r2SCAN predicts that a (10-1) slab of La2Si2O7 (lanthanum disilicate) (P21/c) (against: SiC) has an ionization potential (semilocal DFT) of 7.30 eV and a χ (semilocal DFT) of 2.15 eV.
r2SCAN+rVV10 predicts that a (010)-oriented LiAl3As2S2 surface (Pmc21) (against: water) has an ionization potential (semilocal DFT) of 5.02 eV and a χ (semilocal DFT) of 2.77 eV.
r2SCAN+rVV10 predicts that a (010)-oriented TlErZnS3 surface (Cmcm) (remark: 4f levels left out) has an ionization potential (semilocal DFT) of 4.75 eV and a χ (semilocal DFT) of 2.10 eV.
r2SCAN+rVV10 gives a (0001)-oriented CaCdIn(OH)S3 surface (R-3m) an ionization potential (semilocal DFT) of 7.05 eV and a χ (semilocal DFT) of 5.51 eV.
r2SCAN+rVV10 gives a (101)-oriented anatase titania surface (I41/amd) an ionization potential (semilocal DFT) of 7.60 eV and a χ (semilocal DFT) of 5.09 eV. As measured, it has an ionisation energy of 8.07 eV ((101) face, photoelectron spectroscopy). As measured, TiO2 (anatase, I41/amd) has an electron affinity of 3.9 eV.
r2SCAN predicts that a (100)-oriented InBrF2 surface (C2221) has an ionization potential (semilocal DFT) of 8.36 eV and a χ (semilocal DFT) of 6.25 eV.
r2SCAN gives a (01-12) slab of Ac2O3 (actinium(III) oxide) (R-3c) an ionization potential (semilocal DFT) of 3.66 eV and a χ (semilocal DFT) of 0.15 eV.
r2SCAN gives a (01-15)-oriented BaTh2(CN2)2N2 surface (R-3m) an ionization potential (semilocal DFT) of 3.64 eV and a χ (semilocal DFT) of 1.33 eV.
r2SCAN+rVV10 gives a (100)-oriented Pb4ZrTiO12 surface (Cmmm) an ionization potential (semilocal DFT) of 7.66 eV and a χ (semilocal DFT) of 6.39 eV.
r2SCAN+rVV10 gives a (112)-oriented Cd2GeS4 surface (I-4) (remark: from the mean of two faces 0.5 eV apart) an ionization potential (semilocal DFT) of 6.83 eV and a χ (semilocal DFT) of 4.56 eV.
r2SCAN+rVV10 gives the (100) surface of BaCaSi2N4 (P21/c) an ionization potential (semilocal DFT) of 1.54 eV and a χ (semilocal DFT) of -2.20 eV.
r2SCAN predicts that a (100)-oriented NaAgAu2Ti2O6 surface (C2/m) (against: water) has an ionization potential (semilocal DFT) of 5.17 eV and a χ (semilocal DFT) of 3.95 eV.